Cs5Co2FeO6 (space group I-42d) by PBE+U => magnetic moment per atom 0.07 μ_B/atom
VWSe2Te2 (space group P3m1) by PBE+D3(BJ) => magnetic moment per atom 0.14 μ_B/atom
FeNiO2 (space group C2/m), under uniaxial strain of -0.5% in the [010] direction by RPBE => magnetic moment per atom 0.00 μ_B/atom
RuFe (space group Pm-3m) by DFT (LDA) => magnetic moment per atom 1.41 μ_B/atom
Mn2Sb2Te5 (space group P-3m1), under +4.5% shear between [1-100] and [0001] by DFT (LDA) => magnetic moment per atom 1.09 μ_B/atom
isoferroplatinum (FePt3) by DFT-PBE (remark: not the ground state) => magnetic moment per atom 1.04 μ_B/atom; vs observed: Fe0.25Pt0.75 (alloy, Fm-3m): saturation moment per atom 0.94 μB (4.2 K, magnetization)
K2AgFeF6 (space group Fm-3m), keeping the K2AgTlF6 lattice by DFT-PBEsol => magnetic moment per atom 0.50 μ_B/atom
Mg3CuS4 (space group P-6m2) by DFT-PBE => magnetic moment per atom 0.00 μ_B/atom
MnSb2O6 (space group P321) by DFT-r2SCAN => magnetic moment per atom 0.18 μ_B/atom; vs observed: saturation moment per atom 0.5444 μB (trigonal chiral layered, powder, in a saturating field, 2.4 K, pulsed-field magnetisation)
VC (space group Fm-3m), keeping the TaC lattice by DFT-PBEsol => magnetic moment per atom 0.00 μ_B/atom
W2CoC2 (space group P4/mbm) by DFT-PBE => magnetic moment per atom 0.00 μ_B/atom
MnV2O6 (space group C2/m) by DFT-PBE => magnetic moment per atom 0.56 μ_B/atom
Pb3FeTa2O9 (space group Cm) by DFT-r2SCAN => magnetic moment per atom 0.27 μ_B/atom
Ru3HgC (space group Pm-3m), under uniaxial strain of -1% in the [110] direction by rev-vdW-DF2 (remark: doubtful) => magnetic moment per atom 0.00 μ_B/atom
MnPC (space group Pmm2), keeping the RePC lattice by revTPSS => magnetic moment per atom 1.18 μ_B/atom
TiZn2 (space group P63/mmc) by DFT-r2SCAN => magnetic moment per atom 0.47 μ_B/atom
D022 VPd3 (space group I4/mmm) by DFT-PBE (remark: not the ground state) => magnetic moment per atom 0.15 μ_B/atom
NiCr2O4 (space group Fd-3m) by DFT (LDA) => magnetic moment per atom 0.57 μ_B/atom; vs observed: saturation moment per atom 0.043 μB (spinel)
GdPtHgCd (space group F-43m) by LDA+U => magnetic moment per atom 1.81 μ_B/atom
MnPtNi2 (space group Pmm2), ε_biax = -2% in the (001) plane by DFT-PBEsol => magnetic moment per atom 1.19 μ_B/atom
HgMn6VO12 (space group P-1) by PBE+U => magnetic moment per atom 1.25 μ_B/atom
RbPtFeF5 (space group Imma) by PBE+U => magnetic moment per atom 0.00 μ_B/atom
VSnSe4, 2D form, both in-plane lattice constants changed by +1.6% by DFT-PBEsol (remark: doubtful) => magnetic moment per atom 0.13 μ_B/atom
L12 Ni3Pt by DFT-r2SCAN => magnetic moment per atom 0.68 μ_B/atom; vs observed: saturation moment per atom 0.415 μB (Cu3Au type, 0 K, ordered state)